Task: estimate the r²SCAN+rVV10 result for LaAu in #221.
Answer: atomic volume 26.4 Å^3/atom

Q: What does GFN1-xTB (tight binding) give for WMoSe4 in C2/m (-4.5% uniaxial strain along [010])?
A: The atomic volume is 18.7 Å^3/atom.

Q: What does optB88-vdW give for TaWSe$_4$ in #12?
A: The atomic volume is 22.1 Å^3/atom.

Q: What does PET-OMat-S (machine-learned potential) give for willemite-II silicon nitride?
A: The atomic volume is 9.8 Å^3/atom.
Experiment gives Si3N4 (P63/m) a volume of 10.39 Å³/atom (150 K, diffraction).

Task: estimate the EAM (force field) result for WTa$_6$ in #69.
Answer: atomic volume 17.6 Å^3/atom

Task: estimate the DFT-PBEsol result for Ca$_2$NI in #166.
Answer: atomic volume 22.0 Å^3/atom

Q: What does PET-OMAD-S (machine-learned potential) give for CuZr in #8 (+2% (100) biaxial strain)?
A: The atomic volume is 17.0 Å^3/atom.

Q: What does DFT-PBE give for RbYHf$_2$O$_6$ in #123?
A: The atomic volume is 13.8 Å^3/atom.

Q: What does MACE-MPA-0 (machine-learned potential) give for B20 nickel monosilicide in #198 (uniaxial strain ε = +3.6% along [111])?
A: The atomic volume is 11.3 Å^3/atom.
In experiments on unstrained NiSi (Pnma), the volume is 12.09 Å³/atom (diffraction).

Task: estimate the optB88-vdW result for KInClBr in #38.
Answer: atomic volume 31.7 Å^3/atom

Task: estimate the DFT (r2SCAN) result for smithsonite (ZnCO3) in R-3c (-0.8% biaxial strain in the (0001) plane).
Answer: atomic volume 9.3 Å^3/atom
Experimentally, unstrained ZnCO3 (R-3c) has a volume of 9.39 Å³/atom (diffraction).

Q: What does PBE+D3(BJ) give for Au$_4$NF in #215?
A: The atomic volume is 18.7 Å^3/atom.

Q: What does DFT-PBE give for AgLaO$_2$ in #166?
A: The atomic volume is 16.4 Å^3/atom.

Task: estimate the DFT-PBEsol result for tetragonal PbVO$_3$ (FM).
Answer: atomic volume 13.3 Å^3/atom
As measured, PbVO3 (P4mm) has a volume of 13.49 Å³/atom (293 K, diffraction).

Task: estimate the PET-OMat-S (machine-learned potential) result for Ir$_2$Ni$_2$SiGe$_3$ in #6 (P = 8 GPa).
Answer: atomic volume 13.8 Å^3/atom

Q: What does DFT-PBE give for MgO (magnesia)?
A: The atomic volume is 9.6 Å^3/atom.
Experiment gives it a volume of 9.34 Å³/atom (300 K, diffraction).